With GGA-PBE, we obtain for MnFe2Si in R-3m (remark: doubtful) a density of states within about 0.4 eV of the Fermi energy of 0.737 states/eV per atom and a largest on-site spin moment of 2.552 μ_B.
Calculations on HfAg3 in Pm-3m (on the lattice of HfRh3) with GGA-PBE yield a bulk modulus B<sub>0</sub> of 270 GPa.
Calculations on AlIn<sub>2</sub>BC<sub>2</sub> in P-6m2, #187 (at a pressure of 2 GPa) with SCAN yield a density of states within about 0.2 eV of the Fermi energy of 0.281 states/eV per atom.
With PBE+U, we obtain for HfVO4 in P21/c a largest on-site spin moment of 1.024 μ_B.
Calculations on Nb<sub>2</sub>MoN<sub>3</sub> in C2/m, #12 with GGA-PBEsol yield a density of states within about 0.4 eV of the Fermi energy of 0.448 states/eV per atom.
Calculations on Sn<sub>3</sub>In in Fm-3m, #225 with LDA (remark: doubtful: it includes the strain energy of another functional's geometry) yield an enthalpy of formation of 0.0 eV per atom.
With SevenNet-0 (machine-learned potential), we obtain for FePt3 in P4/mmm (-1.6% uniaxial strain along [001]) a V/N of 15 Å³/atom. When unstrained FePt3 (Pm-3m) is measured, the volume is 14.42 Å³/atom (diffraction).
Calculations on Al<sub>2</sub>AsP in R3m, #160 ((11-20)-plane biaxial strain: +0.5%) with GFN1-xTB (tight binding) yield a V/N of 22 Å³/atom.
With PET-OMat-S (machine-learned potential), we obtain for B31 nickel monosilicide ((001)-plane biaxial strain: -2%) a V/N of 12 Å³/atom. Measurements on unstrained NiSi (Pnma) find a volume of 12.15 Å³/atom (diffraction).
With GGA-PBEsol, we obtain for NiMnInAl in P4/mmm, #123 ((001)-plane biaxial strain: +3%) a V/N of 14 Å³/atom.
With r²SCAN, we obtain for Ga<sub>7</sub>Pd<sub>3</sub> in Im-3m, #229 a density of states within about 0.4 eV of the Fermi energy of 0.220 states/eV per atom.
Calculations on Ge<sub>2</sub>Sb<sub>2</sub>Te<sub>5</sub> (GST) in Cm, #8 ((001)-plane biaxial strain: +3%) with CHGNet 0.3.0 (machine-learned potential) yield a V/N of 32 Å³/atom.
Calculations on W<sub>2</sub>InCuO<sub>8</sub> in P2, #3 (uniaxially strained by -2% along [001]) with GGA-PBEsol (remark: doubtful) yield a mean ε<sub>trans</sub> of 0.827 %.
Calculations on CrLaKO<sub>3</sub> in C2, #5 ((001)-plane biaxial strain: +1.6%) with HSE06 yield a largest on-site spin moment of 2.765 μ_B.
Calculations on InGaSSe in P-6m2 with PBE+D3(BJ) yield a hole effective mass m<sub>h</sub>* harmonically averaged over directions of 0.382 m_e, a G<sub>H</sub> of 16.10 GPa, a Young's modulus (Voigt–Reuss–Hill average) of 40.87 GPa, a single-crystal elastic constant C11 of 79.40 GPa and a single-crystal elastic constant C12 of 24.89 GPa.
With GGA-PBEsol, we obtain for Sr<sub>3</sub>BPO<sub>3</sub> in P6<sub>3</sub>/mmc, #194 a calculated energy gap of 2.0 eV.
Calculations on TiBi<sub>2</sub>MgO<sub>6</sub> in R-3, #148 with GGA-PBEsol yield a calculated energy gap of 2.5 eV.
Calculations on 2H-tin disulfide ((0001)-plane biaxial strain: +2%) with PBE+D3(BJ) (remark: without LO-TO splitting) yield a top zone-centre optical mode of 319 cm-1. Experiment gives unstrained SnS2 (P-3m1) a highest zone-centre phonon of 339 cm⁻¹ (single crystal, room-temperature far-infrared reflectivity).
Calculations on ReMo<sub>2</sub>NbS<sub>8</sub> in P3m1, #156 with HSE06 yield a calculated energy gap of 0.0 eV.
Calculations on AlRuLa<sub>2</sub>O<sub>6</sub> in P4/mmm, #123 with PET-OMat-S (machine-learned potential) yield a minimum optical phonon frequency ω<sub>min</sub> at the Γ point (imaginary modes negative) of -177.8 cm-1.
With LDA, we obtain for SnHfS<sub>2</sub>Se<sub>2</sub> in P3m1, #156 ((0001)-plane biaxial strain: +2%) a calculated smallest valence-to-conduction band gap at the same k-point of 0.741 eV.
Calculations on AlInSb<sub>2</sub> in P-4m2, #115 (at a pressure of 2 GPa) with GGA-PBE yield a minimum optical phonon frequency ω<sub>min</sub> at the Γ point (imaginary modes negative) of 55.77 cm-1.
Calculations on Cr<sub>2</sub>IrO<sub>6</sub> in P4<sub>2</sub>/mnm, #136 with PBE+U yield a V/N of 11 Å³/atom.
With LDA, we obtain for AgS in C2/c, #15 a density of states within about 0.4 eV of the Fermi energy of 0.380 states/eV per atom.